Calculations on monoclinic AgSn2As3 (Cc) with r2SCAN yield an atomic volume of 27.8 Å³/atom.

Calculations on monoclinic GeAsSe (C2/m) with r2SCAN+D3(BJ) yield an atomic volume of 24.9 Å³/atom. Experiment gives GeAsSe (Pnna) a volume of 24.94 Å³/atom (diffraction).

Calculations on monoclinic AgInSe2O8 (C2/m) with MACE-MPA-0 (machine-learned potential) yield an atomic volume of 16.2 Å³/atom.

Calculations on cubic Mg6SiCTe2 (Fm-3m) with PBEsol yield an atomic volume of 21.0 Å³/atom.

Calculations on tetragonal Sr2AlBiO6 (I4/m) with r2SCAN yield an atomic volume of 12.5 Å³/atom.

Calculations on monoclinic Sn2Ge2Si3C (Pm) with r2SCAN yield an atomic volume of 21.6 Å³/atom.

With BEEF-vdW, we obtain for tetragonal Ba2SrLu2O5Te (I4/mmm) an atomic volume of 20.6 Å³/atom.

With PBEsol, we obtain for monoclinic ordered Cd0.8Hg0.2Te0.4Se0.6 (Cm) an atomic volume of 30.7 Å³/atom.

With PBEsol, we obtain for orthorhombic RhCuAl (Fmmm) an atomic volume of 15.6 Å³/atom.

Calculations on rhombohedral CsScS2 (R3m) with r2SCAN+rVV10+SOC yield an atomic volume of 25.6 Å³/atom.

With PBEsol, we obtain for orthorhombic Pt2B (Pnnm) an atomic volume of 12.9 Å³/atom.

Calculations on monoclinic Zn3Cd3S2SeTe3 (Cm) with PET-OMat-S (machine-learned potential) yield an atomic volume of 28.3 Å³/atom.

Calculations on SiN (Pnnm) with PBEsol yield an atomic volume of 12.6 Å³/atom.

With HSE06, we obtain for monoclinic Fe10CoPd (C2/m) an atomic volume of 12.6 Å³/atom.

With PET-MAD-S 1.6 (machine-learned potential), we obtain for hexagonal Ta2N (P-31m) an atomic volume of 13.3 Å³/atom.

With PBEsol, we obtain for tetragonal MnFeAl (I4mm) an atomic volume of 11.1 Å³/atom.